Computed values

Si-XII by GFN1-xTB (tight binding) → transverse sound velocity vt of the polycrystalline aggregate 4.325 km/s, Debye temperature ΘD from the average sound velocity 527.5 K [observed: Si (Fd-3m): transverse speed of sound = 5.39 km/s (single crystal); Si (phase not stated): Debye temperature = 645 K (low-temperature value)]
orthorhombic manganese cobalt nitride Mn2Co2N in Cmmm, +0.5% uniaxial strain along [100] by PBE → magnetization M 1.40 Bohr magnetons per atom
hexagonal LaCl3, -0.8% biaxial strain in the (0001) plane by HSE06@PBE → calculated E_gap 6.76 eV [observed: unstrained LaCl3 (P63/m): band gap = 7.0 eV]
tetragonal lead hafnium aluminum carbide Pb3Hf3Al2C2 in P-4m2 by PBE → enthalpy of formation 0.30 eV per atom
trigonal Nb1 S1 Te1 in P-3m1 by PBE → density of states within about 0.2 eV of the Fermi energy 0.608 states/eV per atom
monoclinic intermetallic CuAl3 in C2/m, +2.4% uniaxial strain along [100] by RPBE → min. optical phonon freq. at Γ (imag. as negative) 106.0 1/cm
orthorhombic magnesium zinc oxide Mg2ZnO3 in Immm, +1% biaxial strain in the (010) plane by HSE06@PBE → calculated E_gap 4.37 eV
Ga2AlAs3 in P3m1, +2.4% biaxial strain in the (0001) plane by GW (G0W0@PBE) → calculated Eg (direct) 0.681 eV